DFT results

Crystal  Symmetry  Case  Method  Remark  top zone-centre optical mode [cm⁻¹]  measured
AlPSSe3  P1  -  r2SCAN  without LO-TO splitting  507  -
CIN  R3m  at 2 GPa  rVV10  without LO-TO splitting  2144  CIN (R3m) at ambient pressure: highest zone-centre phonon = 2172 cm⁻¹ (78 K, Raman)
RhW3  Pm-3n  -  PBEsol  without LO-TO splitting  261  -
CdHg4STe4  Imm2  -  PET-MAD-S 1.6 (machine-learned potential)  without LO-TO splitting  223  -
NiWO4  P2/c  +2% biaxial strain in the (001) plane  HSE06  not the ground state; without LO-TO splitting  900  unstrained NiWO4 (wolframite, monoclinic, P2/c): highest zone-centre phonon = 891 cm⁻¹ (powder, Raman)
AlMoB4  P6/mmm  uniaxially strained by -2.4% along [1-100]  PBEsol  without LO-TO splitting  950  -
ZrCuSn  P63mc  +1.5% biaxial strain in the (0001) plane, other dimensions held  HSE06  without LO-TO splitting  199  -
MgSn2ZnTe4  C2/m  -  PET-MAD-S 1.6 (machine-learned potential)  without LO-TO splitting  191  -
PdWHf2  P4/mmm  ε = +4.5% along [110], all other strain components zero  r2SCAN  without LO-TO splitting  160  -
ScAl2Ga2N5  R3m  -  r2SCAN  without LO-TO splitting  802  -
SnCd2K2Te4  C2/m  -  r2SCAN  without LO-TO splitting  164  -
C2HgN2Se2  P21/c  -  LDA  without LO-TO splitting  2152  -
TiLi2F6  Fm-3m  -  vdW-DF2  without LO-TO splitting  611  -
GaSrB2O6  R-3  biaxially strained by -1% in the (0001) plane  PET-OMat-S (machine-learned potential)  without LO-TO splitting  1187  -
ordered Cd0.6Zn0.4Te  R3m  uniaxially strained by +3% along [11-20]  Stillinger-Weber (force field)  without LO-TO splitting  264  -
Zn2Ge2Bi3As  C2  -  PBEsol  without LO-TO splitting  231  -
ZrHfBa2O6  Fm-3m  biaxially strained by -2% in the (001) plane  BEEF-vdW  without LO-TO splitting  822  -
EuMgZnAl  F-43m  at 1.5 GPa  r2SCAN  without LO-TO splitting  246  -
ordered PtSi0.25Ge0.75  R3m  fixed Sn4SiGe3 cell  PBEsol  doubtful: a control may not isolate what it is meant to, or may not be quite as described; without LO-TO splitting  291  -
ordered GeS0.5Te0.5  Cm  (100) in-plane biaxial strain of +1.5%, no out-of-plane cell relaxation  PBEsol  without LO-TO splitting  205  -
V3Ta2N5  P-6m2  -  PET-OMat-S (machine-learned potential)  without LO-TO splitting  638  -
Mo2Si3C5  R3m  -  PET-OMAD-S (machine-learned potential)  without LO-TO splitting  829  -
Ti3S4Se2  P3m1  fixed Hf3S4Se2 cell  rVV10  without LO-TO splitting  296  -
BaB2PbO6  R-3  biaxially strained by +3% in the (10-10) plane  PBEsol  without LO-TO splitting  1188  -
NiPdGe2Si2  R-3m  fixed CoNiGe2Si2 cell  PBEsol  without LO-TO splitting  353  -
Ga5PAs3Sb  R3m  ε = +2.25% along [11-20], all other strain components zero  PET-OMat-S (machine-learned potential)  without LO-TO splitting  332  -
Ag2NaKC4N4  P2/m  at 4 GPa  r2SCAN  without LO-TO splitting  2218  -
Bi2SeS  R3m  -  r2SCAN  without LO-TO splitting  153  -
AlSeI  C2/m  -  LDA  without LO-TO splitting  426  -
Bi2HfBa  R-3m  (0001) in-plane biaxial strain of +2%, no out-of-plane cell relaxation  r2SCAN  without LO-TO splitting  117  -
Mg3CdS2Te2  Pm  biaxially strained by +1.5% in the (001) plane  PBEsol  without LO-TO splitting  342  -
Ba4SeTe3  Pmmm  -2.4% biaxial strain in the (001) plane, other dimensions held  PBEsol  without LO-TO splitting  131  -